Simulation summary

Compound	Space group	Case	Theory	Result	experimental value
MgZnO2 (magnesium zinc oxide)	P-4m2	+2% uniaxial strain along [001], other dimensions held	rMGGAC	calculated minimum direct band gap 2.591 eV	MgZnO2 (alloy, P63mc): band gap 4.5 eV (film)
TiGe (titanium germanide)	P213	-	HSE12	N(E) within ~0.2 eV of EF 0.573 states/eV per atom	-
Pb3Sn3SeS5	Cm	-0.75% biaxial strain in the (100) plane	DFT (r2SCAN)	calculated band gap 0.68 eV	-
NaCuS	P4/nmm	-	DFT (PBEsol)	enthalpy of formation -0.65 eV per atom	-
YTeCl	P4/nmm	-	DFT (PBEsol)	min. optical phonon freq. at Γ (imag. as negative) 78.75 cm⁻¹; average κL at 300 K 3.884 W m⁻¹ K⁻¹; κL perpendicular to c at 300 K 4.399 W m⁻¹ K⁻¹; lattice thermal conductivity κL along c at 300 K 2.854 W m⁻¹ K⁻¹; average lattice thermal conductivity of the isotopically pure crystal at 300 K 3.947 W m⁻¹ K⁻¹	-
ZrTiCo2Si2 (zirconium titanium cobalt silicide)	Imma	-	SevenNet-0 (machine-learned potential)	bulk elastic modulus 146 GPa	-
LaSn2	Fd-3m	-	DFT (PBEsol)	N(E) within ~0.2 eV of EF 0.801 states/eV per atom; direction-averaged Drude plasma frequency 4.740 eV; bulk resistivity × MFP, directional mean 13.51 10⁻¹⁶ Ω m²	-
Bi2S2Se	R3m	-	r2SCAN+D3(BJ)	volume per atom 27.0 A^3/atom	-